| crystal | symmetry | case | experiment | method | volume [Å³ per atom] |
|---|---|---|---|---|---|
| CaGa2Se4 | Cc | - | CaGa2Se4 (Fddd): volume = 25.00 Å³/atom (diffraction) | r2SCAN+D3 | 25.3 |
| rhombohedral Ru₇Ho₃B₂ | R3̄m, No. 166 | - | - | GGA-PBE | 15.5 |
| hexagonal BiRhGd | P6₃mc, No. 186 | - | - | r²SCAN | 23.3 |
| lautite (CuAsS) | - | - | volume = 19.35 Å³/atom (298 K, diffraction) | HSEsol | 18.9 |
| orthorhombic CoUH | Cmcm, No. 63 | spin-unpolarized | - | r²SCAN | 12.3 |
| LaIr3B2 | P6/mmm | - | volume = 13.82 Å³/atom (diffraction) | GGA-PBEsol | 13.7 |
| O1-cobalt dioxide | P3̄m1, No. 164 | spin-unpolarized | CoO2 (Cm): volume = 10.12 Å³/atom (diffraction) | r²SCAN | 9.4 |
| rhombohedral Rb₆AsI₃ | R3̄c, No. 167 | - | - | r2SCAN+rVV10 | 47.2 |
| CaBi2S4 | I-42d | - | - | r2SCAN+rVV10 | 24.1 |
| Li2Co3FeO8 | R-3m | - | - | r²SCAN | 9.0 |
| orthorhombic VCr₃S₆ | Imm2, No. 44 | - | - | r²SCAN | 18.8 |
| rhombohedral SnFe₃Zr₂ | R3̄m, No. 166 | - | - | GGA-PBE | 16.3 |
| orthorhombic MgCuCsF₆ | Imma, No. 74 | - | - | GGA-PBE | 15.6 |
| tetragonal Ga₂Ni₄LaAs₂ | I4/mmm, No. 139 | - | - | r²SCAN | 15.2 |
| rock-salt NaCl | Fm-3m | - | volume = 22.43 Å³/atom (298 K, diffraction) | GGA-PBE | 23.1 |
| orthorhombic PdLaGe₂ | Cmcm, No. 63 | - | - | r²SCAN | 21.2 |
| tetragonal CoCs₃Br₅ | I4/mcm, No. 140 | - | volume = 37.39 Å³/atom (diffraction) | r2SCAN+rVV10 | 37.5 |
| tetragonal vanadyl sulfate | P4/n, No. 85 | - | VO(SO4) (Pnma): volume = 11.72 Å³/atom (diffraction) | GGA-PBE | 14.1 |
| ZnOsS3 | Pmc21 | - | - | r²SCAN | 18.1 |
| hexagonal TiK₆Te₄ | P6₃mc, No. 186 | - | - | r²SCAN | 40.6 |
| monoclinic FeTlSe₂ | C2/m, No. 12 | - | volume = 25.75 Å³/atom (diffraction) | r²SCAN | 27.2 |
| Ga2V3O8 | C2/m | - | - | r2SCAN+U | 11.3 |
| monoclinic TcNbO₄ | P2₁, No. 4 | - | - | r²SCAN | 11.3 |
| orthorhombic HgBa₂As₂ | Cmce, No. 64 | - | - | r2SCAN+rVV10 | 36.7 |
| Ca2Fe2O5 | C2 | - | Ca2Fe2O5 (Pnma): volume = 12.40 Å³/atom (diffraction) | r2SCAN+U | 13.5 |
| orthorhombic barium selenate | Cmcm, No. 63 | - | BaSeO4 (Pnma): volume = 15.65 Å³/atom (diffraction) | r²SCAN | 18.4 |
| rhombohedral NiMgO₃ | R3̄, No. 148 | spin-unpolarized | - | r²SCAN | 9.3 |
| YOCl | Pmmn | - | YOCl (P4/nmm): volume = 16.75 Å³/atom (diffraction) | HSE06+D3 | 21.0 |
| TlBCl4 | P-1 | - | - | r2SCAN+rVV10 | 26.7 |
| tetragonal Au₄Ho | I4/m, No. 87 | - | volume = 18.48 Å³/atom (diffraction) | vdW-DF3-opt2 | 18.8 |
| tetragonal Ba₂S₃ | I4₁md, No. 109 | - | - | r²SCAN | 29.2 |
| orthorhombic molybdenum trioxide | Cmcm, No. 63 | - | MoO3 (Pnma): volume = 12.69 Å³/atom (diffraction) | r2SCAN+rVV10 | 14.1 |